Computed values

hexagonal NbWS2Se2 [No. 187], Se-site Br (BrSe), 25% Br substitution by PBE+D3(BJ) → lattice constant a 3.265 Å, lattice constant c 12.49 Å, mean distance from the doped site to its 3 nearest neighbours 2.631 Å, change in volume per atom 0.372 %
SrF2, (110) film, about 8 Å thick, with Ba for the outermost Sr by HSE06@PBE → ionization potential 7.86 eV
tetragonal PdNiGe [No. 129], (1 0 0)-oriented surface, 5.4 Å thick layer by r²SCAN → calculated band gap 0.00 eV
WMo [C2/m] by PBEsol → volume 15.5 Å³/atom
MnP-type CrP, (1 0 0)-oriented surface, 10.7 Å thick layer by LDA (remark: doubtful) → density of states within about 0.2 eV of the Fermi level 0.967 states/eV per atom, spin polarisation near the Fermi level -8.49 %, largest spin moment on one atom 1.212 μB
trigonal WMoN2 [No. 156] by PBEsol → density of states within about 0.2 eV of the Fermi level 0.643 states/eV per atom, mean Fermi velocity 3.738 10⁵ m/s, shear modulus (Hill average) 77.42 GPa, Young's modulus (Hill average) 213.9 GPa, elastic constant C11 373.8 GPa, elastic constant C12 208.5 GPa
monoclinic CdHg4ZnSe3Te3 [No. 8] by r²SCAN → volume 31.2 Å³/atom
MgSn2O3 [C2/m], sheet, 1 layer by PBE+D3(BJ) → cleavage energy 0.38 J/m2
rhombohedral Li3InGa [No. 160], neutral antisite In on the Ga sublattice (InGa), 35-site supercell, all Δμ = 0 relative to the elemental phases by PET-OMAD-S (machine-learned potential) → formation energy 0.01 eV
tetragonal TiCoNiSi6 [No. 107] by PET-OMat-S (machine-learned potential) → bulk modulus 138 GPa
cubic RbF [No. 225] by HSE06@PBE → calculated smallest direct gap 8.375 eV [measured: band gap 10.4 eV]
Al2InGaSb4 [P-42m] by PBE (remark: doubtful: it includes the strain energy of another functional's geometry) → energy of mixing from Al3InSb4 and InGa3Sb4 in the P-43m structure 1.809 meV/atom
orthorhombic GeS [No. 62], 2D slab, thickness of 2 layers by rev-vdW-DF2 → electron affinity 3.68 eV [measured: GeS (Pnma): electron affinity 4.11 eV (photoemission ionisation energy minus band gap)]
Bi3SbSe6, neutral Se vacancy (VSe) (site 2 of 6) in a sheet, 20-atom host supercell by HSE06@PBE → calculated widest gap near the Fermi level 0.795 eV, calculated gap between filled and empty levels 0.652 eV
L12 Fe3Ga, (1 1 1)-oriented surface, 8.4 Å thick layer by r²SCAN → work function 4.71 eV
MgGeO3 [C2/m], (001) surface, 11.8 Å film by PBE → ionization potential 6.98 eV